Simulation summary

Within HSE, tetragonal Ba<sub>2</sub>IrZnN (space group #123) (+2% [110] uniaxial strain) (remark: without LO-TO splitting) is found to have a highest zone-center phonon of 798 cm⁻¹.
Hg3SSe2 (space group P3m1) (at 2 GPa) was studied in PET-OMat-S (machine-learned potential) (remark: without LO-TO splitting), where its highest zone-center phonon equals 265 cm⁻¹.
monoclinic Sb<sub>4</sub>O<sub>2</sub>S<sub>2</sub>TeSe (space group #8) (-2% [010] uniaxial strain) was studied in r2SCAN+D3(BJ) (remark: without LO-TO splitting), where its highest zone-center phonon equals 623 cm⁻¹.
cubic Ti<sub>2</sub>MoAl (space group #225) was studied in PET-OMAD-S (machine-learned potential) (remark: without LO-TO splitting), where its highest zone-center phonon equals 343 cm⁻¹.
Within PET-OMat-S (machine-learned potential), tetragonal MgZn<sub>2</sub>SbS<sub>4</sub> (space group #121) (remark: without LO-TO splitting) is found to have a highest zone-center phonon of 321 cm⁻¹.
Within MACE-MPA-0 (machine-learned potential), ZrVC2 (space group P63/mmc) (remark: doubtful: it relaxed to a cell whose proportions differ from the given one's by over 8%; without LO-TO splitting) is found to have a highest zone-center phonon of 563 cm⁻¹.
MgMoF6 (space group R-3) was studied in r²SCAN (remark: doubtful: it relaxed to a cell whose proportions differ from the given one's by over 8%; without LO-TO splitting), where its highest zone-center phonon equals 651 cm⁻¹.
Within HSE, rhombohedral Nb<sub>2</sub>V<sub>3</sub>Al (space group #166) (+2.4% (11-20) biaxial strain, out-of-plane dimension fixed) (remark: without LO-TO splitting) is found to have a highest zone-center phonon of 414 cm⁻¹.
RbZnSbI6 (space group P312) was studied in r²SCAN (remark: without LO-TO splitting), where its highest zone-center phonon equals 155 cm⁻¹.
BeAg2GeTe4 (space group I-42m) was studied in GGA-PBEsol (remark: without LO-TO splitting), where its highest zone-center phonon equals 451 cm⁻¹.
kesterite Cu<sub>2</sub>ZnSnSe<sub>4</sub> (space group #82) (under an applied pressure of 3 GPa) was studied in r²SCAN (remark: without LO-TO splitting), where its highest zone-center phonon equals 239 cm⁻¹. As measured, Cu2ZnSnSe4 (I-4) at ambient pressure has a highest zone-centre phonon of 236 cm⁻¹ (powder, Raman).
orthorhombic La<sub>2</sub>ZrNbGe<sub>2</sub> (space group #71) was studied in r²SCAN (remark: without LO-TO splitting), where its highest zone-center phonon equals 214 cm⁻¹.